Computed values

With PBEsol, we obtain for rhombohedral IrRhCoNi(11-20) surface [#160] (3.9 Å thick) a work function of 4.69 eV.
Calculations on 1T-PdSe2(11-20) surface (5.6 Å thick) with r2SCAN+rVV10 yield a work function of 5.50 eV. Measurements on PdSe2 (puckered pentagonal layered, Pbca) find a work function of 4.88 eV (film, 20 layers, Kelvin probe force microscopy).
Calculations on cubic WMn2Si(110) surface [#225] (6.1 Å thick) with WC yield a work function of 4.65 eV.
With HSE06, we obtain for tetragonal CoCu5Al(100) surface [#107] (3.9 Å thick) a work function of 4.20 eV.
With r2SCAN+rVV10, we obtain for orthorhombic Zr2Zn3(110) surface [#43] (7.7 Å thick) a work function of 3.36 eV.
Calculations on the (100) surface of Pt3In [I4/mmm] (6.1 Å film) with HSE06 (remark: doubtful) yield a work function of 5.08 eV.
With PBEsol, we obtain for tetragonal Au4Ag3Al(110) surface [#123] (10.5 Å thick) a work function of 4.68 eV.
With HSE06, we obtain for tetragonal CoIn5(100) surface [#140] (10.4 Å thick) a work function of 4.02 eV.